DFT results

formula  symmetry  system  method  atomic volume [Å³/atom]  experiment
Ti2MoGe2Si4  C222  +0.75% biaxial strain in the (100) plane  PET-OMAD-S (machine-learned potential)  14.3  -
Mn₂Rh₃Sb  P-3m1, #164  -  vdW-DF-C09  14.8  -
Sn8S4SeTe3  C2/m  -2% uniaxial strain along [001]  DFT-PBEsol  26.4  -
Zr₂SnS₆  P-3m1, #164  -1.2% isotropic strain within the (0001) plane  rev-vdW-DF2  22.2  -
Ta₂Nb₂C₅  Cm, #8  -  DFT-PBEsol  11.8  -
Sr₂Bi₂O₂Se₃  C2/m, #12  +3% isotropic strain within the (001) plane  DFT-r2SCAN  25.9  unstrained Sr2Bi2O2Se3 (P21/c): volume = 24.33 Å³/atom (295 K, diffraction)
ScAgZnAl  F-43m, #216  -  MACE-MPA-0 (machine-learned potential)  17.2  -
SnZn3  Pm-3m  -  DFT (LDA)  16.6  -
dicobalt boride  I4/mcm, #140  -0.5% axial strain in the [110] direction  SOGGA11  9.0  unstrained Co2B (I4/mcm): volume = 8.85 Å³/atom (diffraction)
Mg₃Y₃PtAuAl  P-6, #174  -  BEEF-vdW  22.9  -
HfTi₂Te₆  P-31m, #162  +2.4% isotropic strain within the (0001) plane  r²SCAN+D3(BJ)  29.2  -
Cd₄ZnS₄Se  R3m, #160  -  DFT-r2SCAN  24.9  -